Computed values

| Formula | Symmetry | System | expt. | Functional | Remark | Largest local magnetic moment (spin contribution) [Bohr magnetons] |
|---|---|---|---|---|---|---|
| cubic BaFeO3 | Pm-3m | - | - | HSE12s | - | 3.985 |
| CuTa2O6 | P-1 | (100) surface, 3.6 Å film | - | DFT-HSE06 | not the ground state | 0.763 |
| cubic thallium manganese chloride | - | - | TlMnCl3 (phase not stated): ordered moment 4.7 μB (for Mn, 4.2 K, neutron diffraction) | EV93 | - | 4.403 |
| Mo2TlO2Cl7 | #2 | neutral Tl_Mo (5-fold site), 24-atom cell | - | DFT-PBEsol | doubtful: the result may have an error that comes from the set-up or the analysis | 0.313 |
| NiCuSrF6(100) surface | #5 | 5.4 Å film | - | r2SCAN+rVV10 | - | 1.709 |
| Au8V(001) surface | #139 | 4.0 Å film | - | DFT-r2SCAN | not the ground state | 2.656 |
| wolframite-type nickel molybdate | #13 | - | NiMoO4 (C2/m): ordered moment 1.45 μB (for Ni, 1.5 K, neutron powder diffraction) | SCAN+rVV10 | not the ground state | 1.651 |
| NbTbBa2O6 | #87 | - | - | TASK | - | 5.812 |
| grattarolaite (Fe3PO7) | - | - | ordered moment 4.14 μB (for Fe, at 4.5 K, by neutron diffraction, on a powder) | DFT (LDA) | not the ground state | 4.158 |
| V2In2O7(110) surface | #12 | 15.4 Å film | - | vdW-DF-cx | - | 0.895 |
| Sn2FeY6(10-10) surface | #189 | 7.0 Å film | - | DFT-PBEsol | doubtful | 1.076 |
| Cu3CaGe4O12 | #204 | - | ordered moment 1.1 μB (polycrystal, for Cu, 5 K, SQUID saturation magnetization per Cu) | r2SCAN+rVV10 | - | 0.685 |
| FeMnCs2C6N6 | #139 | - | - | DFT-HSE06 | - | 0.964 |
| LiH2N | - | neutral V_H in a sheet, 48-atom cell | - | TM | doubtful: the result may have an error that comes from the set-up or the analysis | 0.584 |
| MgLi2Si | #216 | neutral V_Mg, 64-atom cell | - | r2SCAN0 | - | 0.087 |
| K2H6PbO6 | R-3 | P substituting for O, 1 in 24 | - | DFT-PBEsol | doubtful: two programs disagree under PBEsol | 0.146 |
| ZnMn3F8 | #21 | - | - | HLE17 | not the ground state | 4.727 |
| iron(II) fluoride (FeF2) | - | (001)-oriented slab, about 10 Å thick, with Br for the outermost F | - | DFT (LDA) | - | 3.676 |
| CrNa2KO4(100) surface | #121 | 11.5 Å film | - | DFT-HSE06 | - | 0.840 |
| potassium hexafluoroosmate(V) (KOsF6) | #148 | (11-20) surface, 7.5 Å film | - | DFT-PBEsol | - | 2.073 |
| CuMg2As2O8 | #2 | - | - | DFT-PBEsol | - | 0.624 |
| AgP2VS6 | #13 | 2D sheet, 1 layer | - | r2SCAN+D3(BJ) | not the ground state | 1.898 |
| NiCs2Br5(100) surface | #107 | 18.8 Å film | - | r2SCAN+rVV10 | - | 0.927 |
| YVO3 | Pnma | (001) surface, 5.2 Å film | - | DFT-r2SCAN | - | 1.503 |
| CuHoS2 | #62 | - | - | DFT-PBEsol | not the ground state | 3.748 |
| Mo6MnTe6 | C2/m | - | - | HSE12 | not the ground state | 4.608 |
| GaV2Ti2S8(110) surface | #44 | 9.7 Å film | - | HISS | - | 2.290 |
| SnV3O8 | #1 | - | - | DFT-r2SCAN | - | 1.113 |
| palmierite-type strontium orthovanadate | - | Al_V, 12.5% Al | - | DFT-r2SCAN | doubtful: the cell's symmetry or starting geometry may have kept it from a lower structure | 0.425 |
| gadolinium hafnate (Gd2Hf2O7) | #227 | - | - | EV93 | - | 6.750 |
| PbFCl-type NdSeF | - | - | - | DFT-PBEsol | - | 2.999 |
| Cu4AgGd | #216 | neutral H_i, 24-atom cell | - | DFT-r2SCAN | doubtful: the result may have an error that comes from the set-up or the analysis | 7.113 |